Calculated properties

With PET-OMat-S (machine-learned potential), we obtain for a neutral Mo vacancy (next to 6 Se) in MoSeTe in P-6m2 (24-atom cell, from the pure elements) (remark: doubtful: it includes the strain energy of another functional's geometry) a defect formation enthalpy ΔH_f of 4.60 eV.

Calculations on a neutral missing iodine atom in NaCl-type RbI (iodine-rich, 32 atoms/cell) with MACE-MPA-0 (machine-learned potential) yield a defect formation enthalpy ΔH_f of 3.00 eV.

Calculations on neutral indium on the phosphorus site in rhombohedral In3GaPAs3 in R3m (32-atom supercell, elemental reference states) with DFT-LDA (remark: doubtful: it includes the strain energy of another functional's geometry) yield a defect formation enthalpy ΔH_f of 1.18 eV.

Calculations on neutral scandium on the tantalum site in orthorhombic ScTaB4 in Pmmm (24-atom supercell, elemental reference states) with PET-OMAD-S (machine-learned potential) yield a defect formation enthalpy ΔH_f of -0.36 eV.

With PBE+D3(BJ), we obtain for the neutral chlorine self-interstitial in demicheleite-(Cl) (BiSCl) (24-atom supercell, elemental reference states) a defect formation enthalpy ΔH_f of 1.50 eV.

With rVV10, we obtain for neutral selenium on the tellurium site (site 2 of 4) in monoclinic SnGe4SeTe4 in Cm (30-atom supercell, elemental reference states) a defect formation enthalpy ΔH_f of -0.22 eV.

With LAK, we obtain for a neutral missing titanium atom in C49 TiSi2 (silicon-rich, 30 atoms/cell) (remark: doubtful: it includes the strain energy of another functional's geometry) a defect formation enthalpy ΔH_f of 1.51 eV.

With DFT (PBEsol), we obtain for a neutral single vacancy in Pd (27-atom supercell, elemental reference states) (remark: doubtful: it includes the strain energy of another functional's geometry) a defect formation enthalpy ΔH_f of 1.81 eV. In experiments on Pd (Fm-3m), the vacancy formation energy is 1.85 eV (by positron annihilation).